## smithsonite (zinc(II) carbonate)
PBE0 results
a: 4.656 angstrom
unit-cell edge length c: 15.099 angstrom
expt.: a = 4.653 Å (smithsonite)

## Ti5Ge3 (P63/mcm)
rVV10 results
a: 7.609 angstrom
unit-cell edge length c: 5.229 angstrom
expt.: a = 7.552, c = 5.234 Å (Mn5Si3 type (D8_8), X-ray diffraction)

## InSb2S4Cl (C2/m)
rVV10 results
a: 20.031 angstrom
lattice parameter b: 3.937 angstrom
unit-cell edge length c: 11.532 angstrom
unit cell parameter beta: 117.86 degrees
expt.: a = 19.877, b = 3.852, c = 11.484 Å (293 K, X-ray diffraction, on the paper's own axes)

## Al2Fe3Si4 (Cmcm)
r²SCANh results
a: 3.602 angstrom
lattice parameter b: 12.080 angstrom
unit-cell edge length c: 9.939 angstrom
expt.: a = 3.669, b = 12.385, c = 10.147 Å (293 K, diffraction, on the paper's own axes)

## orthorhombic Ag2SO4 (Fddd)
AM05 results
a: 4.842 angstrom
lattice parameter b: 11.950 angstrom
unit-cell edge length c: 14.412 angstrom
expt.: a = 5.796, b = 10.224, c = 12.667 Å (diffraction, on the paper's own axes)

## NaSb (P21/c)
r²SCAN+D4 results
a: 6.746 angstrom
lattice parameter b: 6.312 angstrom
unit-cell edge length c: 12.401 angstrom
unit cell parameter beta: 117.06 degrees
expt.: a = 6.8, b = 6.34, c = 12.48 Å (experimental cell quoted from Crystal Structures 1, on the paper's own axes)

## Co3Nb (P63mc)
rev-vdW-DF2 results
a: 4.678 angstrom
unit-cell edge length c: 15.321 angstrom

## Ti2Na2Sb2O (I4/mmm)
r²SCAN+rVV10 results
a: 4.155 angstrom
unit-cell edge length c: 16.388 angstrom
expt.: a = 4.153, c = 16.56 Å (diffraction)

## α-samarium metal
rVV10 results
a: 3.659 angstrom
unit-cell edge length c: 26.423 angstrom
expt.: a = 3.621, c = 26.25 Å

## L21 GaVNi2
vdW-DF2 results
a: 5.939 angstrom
expt.: a = 5.806 Å (diffraction)

## α-Sn2Pd
r²SCAN0 results
a: 6.514 angstrom
unit-cell edge length c: 24.147 angstrom
expt.: a = 6.491, c = 24.353 Å (diffraction)

## CsBi4Te6 (C2/m)
vdW-DF3-opt2 results
a: 52.018 angstrom
lattice parameter b: 4.415 angstrom
unit-cell edge length c: 14.456 angstrom
unit cell parameter beta: 101.48 degrees
expt.: a = 51.92, b = 4.402, c = 14.512 Å (single crystal, 293 K, single-crystal X-ray diffraction, on the paper's own axes)

## NaLiHSiB3O8 (P21/c)
r²SCAN+rVV10 results
a: 6.698 angstrom
lattice parameter b: 13.741 angstrom
unit-cell edge length c: 7.608 angstrom
unit cell parameter beta: 123.98 degrees

## cubic Laves phase LaAl2 (Fd-3m)
optB88-vdW results
a: 8.140 angstrom
expt.: a = 8.16 Å (C15 (Cu2Mg type))

## Ti2Ga (P63/mmc)
optB86b-vdW results
a: 4.499 angstrom
unit-cell edge length c: 5.410 angstrom
expt.: a = 4.51 Å (NiAs type)

## B2 AgSc
DFT-PBE results
a: 3.438 angstrom
expt.: a = 3.412 Å (experimental lattice constant quoted from earlier work)